Computed values

crystal  symmetry  experimental value  method  remark  E_form [eV atom⁻¹]
Ca2ScNbO6  P4/mmm  -  r2SCAN  -  -3.3
tetragonal perovskite BaTiO3  -  formation enthalpy = -1660 kJ/mol, or -3.441 eV/atom (298 K, Barin's thermochemical tables)  PBE  -  -3.1
Zr2Mn3Ge  Ama2  -  PBE  -  -0.4
WTaAl6  C2/m  -  LDA  -  -0.2
LaYSc2O6  R3  -  RPBE  -  -3.3
Pb4SSeTe2  C2/m  -  PBEsol  -  -0.4
LuCoGe3  Cmmm  -  PBE  -  -0.5
PbCaFeBiO6  F-43m  -  vdW-DF-cx  doubtful: it includes the strain energy of another functional's geometry  -1.6
Ga6SbPSe4  C2/m  -  PET-MAD-S 1.6 (machine-learned potential)  -  -0.3
B2NP  C2/m  -  rev-vdW-DF2  -  -0.3
KCaZrBiO6  F-43m  -  AM05  -  -2.2
PtNiGe  P3m1  -  PET-OMat-S (machine-learned potential)  -  -0.3